{"formula": "LaBiAl2O6", "sg": "P4/mmm", "xc": "PET-OMat-S (machine-learned potential)", "V/N [Å^3/atom]": 11.0}
{"formula": "cuprite cuprous oxide", "case": "(001)-plane biaxial strain: +2.4%", "xc": "MS2", "V/N [Å^3/atom]": 12.8, "experiment": "unstrained Cu2O (Pn-3m): volume 12.97 Å³/atom (diffraction)"}
{"formula": "zinc-blende InP", "sg": "F-43m", "xc": "PET-OMAD-S (machine-learned potential)", "V/N [Å^3/atom]": 25.4, "experiment": "volume 25.41 Å³/atom (diffraction)"}
{"formula": "K2SbNbO6", "sg": "Fm-3m", "xc": "GGA-PBEsol", "V/N [Å^3/atom]": 12.6}
{"formula": "lithium indium oxide", "sg": "R-3m", "case": "[0001] axis strained uniaxially by +1.5%", "xc": "PET-OMAD-S (machine-learned potential)", "V/N [Å^3/atom]": 11.0}
{"formula": "InGaNAs", "sg": "R3m", "xc": "MACE-MPA-0 (machine-learned potential)", "V/N [Å^3/atom]": 19.5}
{"formula": "Ge6Sn2Se7Te", "sg": "Pm", "xc": "PET-OMAD-S (machine-learned potential)", "V/N [Å^3/atom]": 23.7}
{"formula": "nickel disilicide", "sg": "Fm-3m", "xc": "GFN1-xTB (tight binding)", "V/N [Å^3/atom]": 15.0, "experiment": "volume 13.17 Å³/atom (diffraction)"}
{"formula": "SnWO5", "sg": "I4mm", "xc": "GGA-PBE", "V/N [Å^3/atom]": 19.1}
{"formula": "cubic hafnium oxide", "sg": "Fm-3m", "xc": "PET-OMat-S (machine-learned potential)", "V/N [Å^3/atom]": 10.9, "experiment": "volume 11.15 Å³/atom (diffraction)"}
{"formula": "ordered Hg0.8Zn0.2Te", "sg": "R3m", "xc": "Stillinger-Weber (force field)", "V/N [Å^3/atom]": 32.5}
{"formula": "CrV2C2", "sg": "P4/mbm", "xc": "GGA-PBE", "V/N [Å^3/atom]": 9.1}
{"formula": "LiF", "sg": "Fm-3m", "xc": "GGA-PBE", "V/N [Å^3/atom]": 8.6, "experiment": "volume 8.17 Å³/atom (diffraction)"}
{"formula": "HfPtS4", "sg": "P2/m", "xc": "PBE+D3(BJ)", "V/N [Å^3/atom]": 19.7}
{"formula": "Zr3Ga2", "sg": "P4/mbm", "xc": "GGA-PBEsol", "V/N [Å^3/atom]": 19.4, "experiment": "volume 19.94 Å³/atom (diffraction)"}
{"formula": "Pd4Al3Sn", "sg": "R3", "xc": "PET-MAD-S 1.6 (machine-learned potential)", "V/N [Å^3/atom]": 15.4}